Calculated properties

crystal	symmetry	functional	theoretical energy band gap [eV]	measured
triclinic Li$_{10}$CrSi$_{3}$O$_{14}$	P1	HSE	2.07	-
monoclinic Ni$_{3}$Zr$_{4}$S$_{8}$	Cm	HSE	0.65	-
orthorhombic Tl$_{2}$LuF$_{5}$	Cmcm	HSE	4.75	-
monoclinic CeMg$_{8}$Zn	Cm	r²SCAN	0.00	-
trigonal PoTe$_{2}$	P$\bar{3}$m1	vdW-DF-cx	0.00	-
trigonal CrVI$_{6}$	P$\bar{3}$1m	r²SCAN+rVV10	0.57	-
orthorhombic B$_{2}$O$_{3}$	Ccc2	HSE	7.49	B2O3 (α, hexagonal, P3121): band gap 9.0 eV
BaLaCuO4	I4mm	r²SCAN	0.69	-
CsHgSF	P-1	HSE	3.70	-
orthorhombic KAs$_{2}$BrCl$_{6}$	Ima2	HSE	4.09	-
K3SbS3	R3m	r²SCAN	3.01	-
Si2O3Br2	I213	DD-r²SCANH with spin-orbit coupling	8.12	-
triclinic Fe$_{3}$Al$_{2}$Ge$_{3}$	P$\bar{1}$	HSE	0.31	-
K2Mg(CO3)2	R-3m	PBE0	7.02	-
orthorhombic CoBeB	Pnma	GGA-PBE	0.00	-
tetragonal ReGaSi	I4mm	HSE	0.62	-
LaFe12	I4/mmm	r²SCAN	0.00	-
tetragonal W$_{2}$Ru$_{5}$SnB$_{2}$	P4/mbm	GGA-PBE	0.00	-
Cs2Cr7As6	C2/m	GGA-PBE	0.00	-
Na4LiTe3	I4/mcm	r²SCAN+rVV10	0.00	-
monoclinic LiLuO$_{2}$	P2$_{1}$/m	HSE	5.93	-
IrSeBr	C2/m	HSE	1.77	-
orthorhombic Tl$_{2}$Ag$_{2}$TeS	Pmc2$_{1}$	r²SCAN+rVV10	0.97	-
monoclinic K$_{2}$Tl$_{2}$Ni$_{3}$Cl$_{10}$	C2/m	r²SCAN+U	2.93	-
tetragonal KAtF$_{4}$	I4/mcm	PBE0	4.88	-
KCrO3F	Cc	r²SCAN+rVV10	2.93	-
cubic KCaF$_{3}$	-	r²SCAN	7.14	KCaF3 (Pnma): band gap 10.86 eV
monoclinic Li$_{2}$HfS$_{3}$	P2$_{1}$/m	HSE	2.21	-
trigonal Tl$_{3}$SbO$_{3}$	P31m	HSE	2.29	-
Y3Bi5Se12	Cm	HSE	1.59	-
RhPS4	C2/m	GGA-PBE	1.13	-
In2SbAs	I-42d	HSE06 with spin-orbit coupling	0.36	InAs0.50Sb0.50 (alloy, zinc blende, F-43m): band gap 0.11 eV (film, 5 K, magneto-infrared transmission)